Calculated properties

PBEsol predicts that hafnium zirconate (space group #59) (biaxially strained by -3% in the (001) plane) has an E$_{strain}$ of 39.24 meV per atom and a mean in-plane stress σ$_{∥}$ (positive = tensile) of -19.50 GPa.
PBEsol predicts that InGa$_{5}$P$_{3}$As$_{3}$ (space group #8) ((001) in-plane biaxial strain of -2.25%, no out-of-plane cell relaxation) has a m$_{h}$* (harmonic average over directions) of 0.186 mₑ, an E$_{strain}$ of 13.29 meV per atom and a mean in-plane stress σ$_{∥}$ (positive = tensile) of -4.333 GPa.
PW91 predicts that Ni (space group Fm-3m) has a total magnetic moment per atom of 0.6 Bohr magnetons per atom. Experimentally, it has a saturation moment per atom of 0.606 μB (fcc, 0 K).
revPBE+D3(BJ) gives In$_{3}$PAsSb (space group #44) a computed energy gap of 0.0 eV.
GW (G₀W₀@PBEsol) predicts that tetragonal ordered In0.25Ga0.25Al0.5N (space group P-42m) (at a pressure of 2.5 GPa) has a computed direct band gap of 2.804 eV.
PET-OMAD-S (machine-learned potential) gives tungstic oxide (space group #221) an isotropic shear modulus μ (Hill approximation) of 125.0 GPa, a VRH-averaged elastic modulus E of 318.3 GPa and an energy difference ΔE with respect to the P4/nmm phase of 16.83 meV per atom.
r2SCAN+D3(BJ)-ATM gives 2H-tin(IV) sulfide a volume per atom of 23 Å³/atom.
PBE+U gives Li$_{2}$MnP$_{2}$O$_{7}$ (space group #15) a maximum spin magnetic moment on a single atom of 4.620 μB.
LDA+U predicts that KLaHf2O6 (space group Fm-3m) has an isotropic shear modulus μ (Hill approximation) of 104.0 GPa, a VRH-averaged elastic modulus E of 263.9 GPa, a C11 of 404.2 GPa, a C12 of 83.38 GPa and a C44 of 77.23 GPa.
PBEsol gives lithium bismuthate (space group #148) an electron effective mass of 0.36 mₑ.
r2SCAN gives Pb2ScNbO6 (space group Amm2) a computed energy gap of 3.2 eV. As measured, Pb2ScNbO6 (alloy, Pm-3m) has a band gap of 3.2 eV (optical absorption edge).
MACE-MPA-0 (machine-learned potential) predicts that perovskite KZnF3 (space group Pm-3m) has a volume per atom of 14 Å³/atom. In the lab, KZnF3 (Pm-3m) shows a volume of 13.29 Å³/atom (diffraction).
MACE-MPA-0 (machine-learned potential) gives SrEuTi2O6 (space group I-42m) a lowest ω$_{opt}$(Γ) (< 0 if imaginary) of -42.03 cm^-1.
LDA predicts that ScAl$_{3}$O$_{6}$ (space group #146) (remark: doubtful: it includes the strain energy of another functional's geometry) has an E$_{f}$ of -3.5 eV per atom.
PBEsol predicts that LaAg$_{5}$ (space group #191) has a mass density of 9.191 g/cm3, a nearest-neighbor distance averaged over all atoms of 2.851 Å, a cell parameter a of 5.529 Å, a cell parameter along the c axis of 4.628 Å and a mean bond length between the La site and its 18 nearest neighbours of 3.468 Å.
PBE gives Ba3GeO5 (space group I4/mcm) a mass density of 5.814 g/cm3, a nearest-neighbor distance averaged over all atoms of 2.209 Å, a cell parameter a of 7.409 Å, a cell parameter along the c axis of 11.75 Å and a mean bond length between the Ge site and its 4 nearest neighbours of 1.784 Å. As measured, Ba3GeO5 (tetragonal) has a density of 5.79 g/cm³.
PBEsol gives β-iron tetraphosphide (biaxially strained by -4.5% in the (001) plane) a d$_{max}$ from Fe to its first coordination shell of 2.288 Å and a lattice strain perpendicular to the (001) planes of 1.607 %.
PBEsol gives spinel GeFe$_{2}$O$_{4}$ (nonmagnetic calculation) a volume per atom of 10 Å³/atom. Measurements on GeFe2O4 (Fd-3m) find a volume of 10.63 Å³/atom (diffraction).
PBEsol gives an atomically thin sheet of MoReSe$_{4}$ a density of states within about 0.2 eV of the Fermi energy of 0.423 states/eV per atom.
vdW-DF predicts that MnPS3 (space group C2/m) (+1% biaxial strain in the (001) plane, other dimensions held) has a total magnetic moment per atom of 0.0 Bohr magnetons per atom.
LDA gives FePt2Ni9 (space group P4/mmm) (+1% uniaxial strain along [001]) a total magnetic moment per atom of 0.7 Bohr magnetons per atom.
PBE predicts that Pt$_{5}$RuGe$_{2}$Si (space group #6) has a volume per atom of 16 Å³/atom.
HSE06 predicts that molybdenum(IV) oxide (space group #225) has a total magnetic moment per atom of 0.7 Bohr magnetons per atom.
PET-OMat-S (machine-learned potential) predicts that Pt$_{6}$Si$_{2}$Ge (space group #174) has a lowest ω$_{opt}$(Γ) (< 0 if imaginary) of -29.27 cm^-1.